Computed values

crystal; symmetry; case; theory; remark; ionization energy [eV]; experimental value
(001) Zn2Sn2As3P surface; C2; terminated by a half layer of As, with Zn beneath, from the bulk band edges; r2SCAN+rVV10; -; 4.80; -
Cs4PbO4; P21/c; (101) surface, ending in 2 O over O, from the bulk band edges; DFT-HSE06; -; 4.43; -
(10-11) RbSbF6 surface; R-3; terminated by a half layer of Rb, with F beneath, from the bulk band edges; DFT-HSE06; -; 9.63; -
(0001) SrCa8Sb6 surface; R-3; terminated by 3 Ca, with 3 Sb beneath, from the bulk band edges; DFT-HSE06; -; 3.11; -
(010) Ba4GeSiS8 surface; Pmc2_1; Ba-terminated, with 2 S beneath, from the bulk band edges; DFT-HSE06; -; 5.16; -
(001) SrFe3O(PO4)3 surface; P2_1/m; O-terminated, with O and 2 O beneath, from the bulk band edges; r2SCAN+U; -; 8.60; -
Ba4Mn3O10; Cmce; (001) surface, ending in half a plane of O over BaMnO2, Ba, 2 O, Mn, 2 O, Ba, BaMnO2, 2 O and Mn, from the bulk band edges; r2SCAN+U; -; 5.75; -
SeS; Fddd; (133) surface, ending in SeS over SeS and SeS, from the bulk band edges; DFT-HSE06; -; 5.58; -
(001) AgMg2InTe4 surface; I-42m; terminated by a half layer of Mg, with 2 Te beneath, from the bulk band edges; DFT-HSE06; -; 6.68; -
(100) KY2CuS4 surface; Cmcm; KY2CuS4-terminated, with KY2CuS4 beneath, from the bulk band edges; DFT-r2SCAN; -; 4.44; -
(011) LaP5 surface; P2_1/m; P-terminated, with P, P and P beneath, from the bulk band edges; DFT-r2SCAN; -; 4.81; -
(100) Eu2PdH4 surface; Pnma; terminated by a half layer of Eu2H2, with Eu, 3 H, Pd, Pd, 3 H, Eu and Eu2H2 beneath, from the bulk band edges; DFT-HSE06; The ionisation energy lies outside the usual range, so it may be wrong; 2.48; -
(001) SrCuSbOSe2 surface; P2_1/m; Cu-terminated, with Se beneath, from the bulk band edges; DFT-r2SCAN; -; 5.04; -
(11-20) Gd3CdAlS7 surface; P6_3; Gd-terminated, with GdS3, S, Gd and S beneath, from the bulk band edges; DFT-r2SCAN; -; 4.86; -
(001) La3Y13O24 surface; C2; La3YO6-terminated, with YO2 beneath, from the bulk band edges; DFT-r2SCAN; -; 4.22; -
TbMoO4F; P21/c; (010) surface, ending in O over O, from the bulk band edges; DFT-HSE06; 4f levels left out; 9.95; -
(10-1) Ba2CaSnS4 surface; P2/m; BaCaS2-terminated, with S beneath, from the bulk band edges; r2SCAN+rVV10; -; 3.54; -
(01-12) rhombohedral NaAsF6 surface; -; F-terminated, with 2 F beneath, from the bulk band edges; DFT-HSE06; -; 11.68; -
(001) Fe2TiO5 surface; Cmcm; Fe-terminated, with O beneath, from the bulk band edges; r2SCAN+U; -; 5.87; -
(100) C12H12Dy2N2O16 surface; P-1; terminated by H (out of CH2O), with CH, H (out of HN), H, H, a half layer of O, H, N (out of HN), C (out of CH) and C beneath, from the bulk band edges; DFT-HSE06; 4f levels left out; 6.42; -
(100) Wadsley–Roth Nb9VO25 surface; -; O-terminated, with Nb (out of NbO), O (out of NbO2), a half layer of O, NbO (out of NbO2), O (out of NbO) and O beneath, from the bulk band edges; DFT-HSE06; -; 7.10; -
Er(OH)2Cl; P21/m; (100) surface, ending in O over H, from the bulk band edges; r2SCAN+rVV10; 4f levels left out; 7.41; -
RbCrO3Cl; P21/c; (100) surface, ending in O over Rb, from the bulk band edges; DFT-HSE06; -; 8.53; -
(110) cubic GaP surface; -; GaP-terminated, with GaP beneath, from the bulk band edges; DFT-HSE06; -; 5.74; ionisation energy 6.01 eV ((110) face)